Task: estimate the DFT-PBEsol result for Sr3HfTiO7 (space group I4mm, tetragonal) (biaxially strained by +1% in the (110) plane).
Answer: electron effective mass 0.65 m_0

Task: estimate the DFT-PBE result for In4V2O7 (space group P-3m1) (remark: without LO-TO splitting).
Answer: top zone-centre optical mode 851 cm^-1

Q: What does PW91 give for MgCdCo4O6 (space group P3m1, trigonal) (biaxially strained by +2.25% in the (0001) plane)?
A: The magnetic moment per atom is 1.00 Bohr magnetons per atom.

Q: What does DFT (r2SCAN) give for Pt2NiCu (space group P-6m2, hexagonal)?
A: The near-Fermi-level density of states (DOS, window half-width ≈ 0.2 eV) is 0.912 states/eV per atom, the mean Fermi speed is 3.839 10⁵ m/s, the DOS spin polarization near EF is -55.40 % and the maximum local spin moment is 0.994 Bohr magnetons.

Task: estimate the PET-MAD-S 1.6 (machine-learned potential) result for SnGe3 (space group P3m1, trigonal).
Answer: lowest zone-center optical phonon frequency (negative if imaginary) 39.51 cm^-1

Q: What does DFT-PBEsol give for Ba2CeMoO6 (space group P4/mmm)?
A: The mean atomic volume is 15.3 Å^3/atom.

Q: What does DFT-PBEsol give for delafossite copper indium oxide?
A: The lowest zone-center optical phonon frequency (negative if imaginary) is 125.4 cm^-1.

Task: estimate the PBE+D3(BJ) result for Sb2SeTe2 (space group R3m) (+1.6% biaxial strain in the (0001) plane).
Answer: mean atomic volume 30.0 Å^3/atom
As measured, unstrained Sb2SeTe2 (R-3m) has a volume of 30.32 Å³/atom (302 K, diffraction).

Task: estimate the GFN1-xTB (tight binding) result for TaMo3S8 (space group Imm2, orthorhombic) (biaxially strained by -1.5% in the (010) plane) (remark: doubtful: it relaxed to a cell whose proportions differ from the given one's by over 8%).
Answer: near-Fermi-level density of states (DOS, window half-width ≈ 0.4 eV) 0.329 states/eV per atom, strain energy per atom 4.647 meV atom⁻¹ and mean biaxial stress (tension positive) -3.055 GPa

Task: estimate the DFT-PBEsol result for GdIn (space group Pm-3m, cubic) (remark: doubtful).
Answer: near-Fermi-level density of states (DOS, window half-width ≈ 0.2 eV) 0.753 states/eV per atom and DOS spin polarization near EF -45.92 %

Q: What does CHGNet 0.3.0 (machine-learned potential) give for rutile TiO2 (space group P42/mnm)?
A: The GH is 90.82 GPa, the VRH Young's modulus is 236.1 GPa, the elastic stiffness constant C11 is 246.1 GPa, the elastic stiffness constant C12 is 160.5 GPa, the elastic stiffness constant C13 is 148.8 GPa and the elastic stiffness constant C33 is 387.9 GPa.
In experiments on it, the shear modulus is 110 GPa (rutile, 298 K), the Young's modulus is 283 GPa (rutile, ceramic), the C11 is 268 GPa (single crystal, 300 K), the C12 is 180.8 GPa (rutile, single crystal), the C13 is 146 GPa (rutile, 298 K) and the C33 is 480 GPa (rutile, 298 K).

Task: estimate the vdW-DF-C09 result for Ba3Ti2SnO9 (space group Pmm2).
Answer: electron effective mass 0.71 m_0

Task: estimate the DFT-PBE result for CaTlScN2 (space group R3m, rhombohedral) (remark: doubtful: it includes the strain energy of another functional's geometry).
Answer: formation energy from the elements -0.76 eV/atom

Task: estimate the DFT-PBEsol result for VNbC2 (space group P4/mmm, tetragonal).
Answer: mean atomic volume 10.0 Å^3/atom

Q: What does MACE-MPA-0 (machine-learned potential) give for In3GaAs3P (space group Amm2, orthorhombic)?
A: The formation energy from the elements is -0.26 eV/atom.

Q: What does hybrid DFT (HSE06) give for Ga4PAs3 (space group Cm, monoclinic)?
A: The theoretical energy band gap is 1.58 eV.
Experiment gives Ga4PAs3 (alloy, F-43m) a band gap of 1.72 eV (film, photoluminescence).

Q: What does SCAN give for MnSe2 (space group Pa-3) (no spin)?
A: The mean atomic volume is 16.4 Å^3/atom.

Task: estimate the RPBE result for Mo2RhPt (space group Pmm2) (+1.6% biaxial strain in the (100) plane).
Answer: near-Fermi-level density of states (DOS, window half-width ≈ 0.2 eV) 0.922 states/eV per atom

Task: estimate the PBE+D3 result for α-tin monoxide (space group P4/nmm, tetragonal) (biaxially strained by -2.4% in the (001) plane).
Answer: near-Fermi-level density of states (DOS, window half-width ≈ 0.2 eV) 0.045 states/eV per atom, strain energy per atom 10.84 meV atom⁻¹ and mean biaxial stress (tension positive) -4.042 GPa

Task: estimate the GW (G0W0 from PBE) result for Y2OTe2 (space group P-6m2, hexagonal) (+2% [0001] uniaxial strain).
Answer: theoretical energy band gap 1.07 eV

Q: What does DFT-PBE give for MgCd2SeTe2 (space group Cm, monoclinic) (+3% [010] uniaxial strain)?
A: The mean atomic volume is 33.9 Å^3/atom.

Task: estimate the DFT (LDA) result for tantalum phosphide (TaP) (space group P-62m, hexagonal).
Answer: near-Fermi-level density of states (DOS, window half-width ≈ 0.2 eV) 0.353 states/eV per atom, GH 57.75 GPa, VRH Young's modulus 156.3 GPa, elastic stiffness constant C11 220.8 GPa, elastic stiffness constant C12 155.0 GPa and elastic stiffness constant C13 137.4 GPa

Q: What does DFT-PBEsol give for Sc2GaAlO6 (space group P-6m2, hexagonal) (-2.4% [11-20] uniaxial strain)?
A: The strain energy per atom is 4.616 meV atom⁻¹ and the tension-positive uniaxial stress is -5.626 GPa.

Task: estimate the MACE-MPA-0 (machine-learned potential) result for In2Sc3N5 (space group C2/m, monoclinic).
Answer: mean atomic volume 12.0 Å^3/atom

Task: estimate the HSE06@PBE result for MoSTe (space group R3m, rhombohedral) (+2% [1-100] uniaxial strain).
Answer: theoretical energy band gap 0.85 eV

Q: What does GLLB-SC give for MgZnHf2O6 (space group R3) (-2.4% biaxial strain in the (0001) plane, other dimensions held)?
A: The electron effective mass is 0.48 m_0.

Task: estimate the rev-vdW-DF2 result for TaSbF (space group P3m1, trigonal).
Answer: near-Fermi-level density of states (DOS, window half-width ≈ 0.2 eV) 0.377 states/eV per atom and mean Fermi speed 5.879 10⁵ m/s

Q: What does optB86b-vdW give for hexagonal diamond silicon (space group P63/mmc, hexagonal) (biaxially strained by +4.5% in the (0001) plane)?
A: The mean atomic volume is 21.9 Å^3/atom.
As measured, unstrained Si (Fd-3m) has a volume of 20.02 Å³/atom (300 K, diffraction).

Q: What does PBE+D3(BJ) give for alpha-calcium fluoride (+0.75% [110] uniaxial strain)?
A: The mean atomic volume is 13.7 Å^3/atom.
Experimentally, unstrained CaF2 (Fm-3m) has a volume of 13.59 Å³/atom (diffraction).

Q: What does rev-vdW-DF2 give for Al3B5As8 (space group Pm, monoclinic)?
A: The density is 4.469 g cm⁻³, the mean NN distance is 2.081 angstrom, the a is 8.428 angstrom, the b is 3.488 angstrom, the c-axis lattice parameter is 9.290 angstrom and the interaxial angle β in the conventional cell is 92.56 deg.

Q: What does MACE-MPA-0 (machine-learned potential) give for tetragonal BaNi2As2 (space group I4/mmm) (+2.4% uniaxial strain along [110])?
A: The strain energy per atom is 1.450 meV atom⁻¹ and the tension-positive uniaxial stress is 0.973 GPa.

Q: What does DFT-PBE give for LuLaTa2O8 (space group P2, monoclinic)?
A: The density is 8.360 g cm⁻³, the mean NN distance is 2.002 angstrom, the a is 5.215 angstrom, the b is 5.708 angstrom, the c-axis lattice parameter is 5.393 angstrom and the interaxial angle β in the conventional cell is 95.97 deg.